DFT-PBEsol predicts that O10Ta3V (space group Pm) has a volume of 13.4 Å3/atom.
DFT-PBEsol gives In4SSe3 (space group Pm-3m) a volume of 23.9 Å3/atom.
PET-OMat-S (machine-learned potential) predicts that AlNi (space group P3m1) has a volume of 12.8 Å3/atom. In experiments on AlNi (Pm-3m), the volume is 11.96 Å³/atom (diffraction).
AM05 predicts that NbP4Ta (space group Cm) has a volume of 15.5 Å3/atom.
DFT-PBEsol predicts that Ag2MnS4Sn (space group I-42m) ((001)-plane biaxial strain: +1%) has a volume of 22.7 Å3/atom.
DFT-PBE predicts that AgPb3 (space group I4/mmm) has a volume of 28.7 Å3/atom.
LDA+U predicts that shandite-type Co3S2Sn2 (spin-polarized, FM) (remark: doubtful) has a volume of 14.9 Å3/atom. Experiment gives Co3S2Sn2 (R-3m) a volume of 15.54 Å³/atom (diffraction).
optB88-vdW predicts that AsIn2Sb (space group P3m1) (P = 3 GPa) has a volume of 31.4 Å3/atom.